{"compound": "hexagonal C2SiW", "space_group": "P63mc, no. 186", "system": "-4.5% uniaxial deformation along [0001]", "method": "DFT (LDA)", "electronic density of states near the Fermi level (within about 0.2 eV) [states/eV per atom]": 0.474}
{"compound": "GaAlSb2", "space_group": "Cm", "system": "Cm order with 39% unlike pairs", "method": "SCAN", "remark": "doubtful: it includes the strain energy of another functional's geometry", "E_rel (reference: Cm ordering, 56% unlike pairs) [meV atom⁻¹]": -0.829}
{"compound": "orthorhombic GeHfO8Ti2", "space_group": "Imm2, no. 44", "system": "in the HfSn2GeO8 lattice", "method": "DFT-PBE", "mean nearest-neighbour (NN) spacing [Å]": 1.996, "⟨dNN⟩ (Ti site, 6-fold coordination) [Å]": 2.042}
{"compound": "gamma titanium aluminide", "method": "SevenNet-0 (machine-learned potential)", "C44 [GPa]": 40.63, "Poisson's ratio (Voigt–Reuss–Hill average)": 0.398, "speed of sound (longitudinal, polycrystalline) [km s⁻¹]": 6.152, "S-wave velocity of the polycrystalline material [km s⁻¹]": 2.535, "θD from elastic constants [K]": 337.5, "experiment": "TiAl (γ, P4/mmm): Poisson's ratio = 0.238"}
{"compound": "orthorhombic zirconium tantalum silicide (ZrTa3Si4)", "space_group": "Pmmm, no. 47", "system": "in the NbTa3Si4 lattice", "method": "DFT-PBE", "electronic density of states near the Fermi level (within about 0.2 eV) [states/eV per atom]": 0.368}
{"compound": "monoclinic ordered CdS0.5Se0.5", "space_group": "Cm, no. 8", "system": "ordered Cm structure with 56% unlike-atom pairs", "method": "DFT-PBE", "atomic volume [Å³ per atom]": 28}
{"compound": "hexagonal tantalum tungsten carbide (TaWC2)", "space_group": "P-6m2, no. 187", "method": "DFT-PBE", "volumetric mass density [g cm⁻³]": 12.72, "mean nearest-neighbour (NN) spacing [Å]": 2.119, "length of lattice vector a [Å]": 3.671, "c-axis lattice parameter [Å]": 4.349, "⟨dNN⟩ (W site, 5-fold coordination) [Å]": 2.141}
{"compound": "trigonal C2Hf3Mo3N4", "space_group": "P-3m1, no. 164", "method": "SevenNet-0 (machine-learned potential)", "E_form [eV/atom]": -0.6}
{"compound": "Sr2TiHfO6", "space_group": "P4/mmm", "method": "DFT (LDA)", "remark": "doubtful: it includes the strain energy of another functional's geometry", "E_form [eV/atom]": -3.6}
{"compound": "cubic BiNaNbO6Sn", "space_group": "F-43m, no. 216", "method": "MACE-MPA-0 (machine-learned potential)", "remark": "without LO-TO splitting", "ω_max(Γ) [1/cm]": 801}
{"compound": "trigonal indium gallium phosphide (InGa2P3)", "space_group": "P3m1, no. 156", "method": "PET-OMat-S+D3(BJ) (machine-learned potential)", "atomic volume [Å³ per atom]": 22}
{"compound": "monoclinic GeN8Si4Sn", "space_group": "Pm, no. 6", "system": "biaxially strained by +3% in the (001) plane, cell otherwise fixed", "method": "DFT-PBE", "remark": "doubtful", "E(ε) − E(0) [meV atom⁻¹]": 27.35}
{"compound": "orthorhombic intermetallic MnFeNi2", "space_group": "Cmmm, no. 65", "system": "(100)-plane biaxial strain: +1.2%", "method": "DFT-PBEsol", "atomic volume [Å³ per atom]": 11}
{"compound": "GeSi2N4", "space_group": "Cc", "method": "DFT (LDA)", "remark": "doubtful", "directional harmonic mean hole mass ⟨1/mh*⟩⁻¹ [m0]": 1.394}
{"compound": "Ge2Sb2Se5", "space_group": "Cm", "method": "DFT-r2SCAN", "E_form [eV/atom]": -0.2}
{"compound": "γ-Si3N4", "space_group": "Fd-3m", "system": "-1.5% biaxial strain in the (001) plane", "method": "non-SCC DFTB (tight binding)", "atomic volume [Å³ per atom]": 9, "experiment": "unstrained Si3N4 (P63/m): volume = 10.39 Å³/atom (150 K, diffraction)"}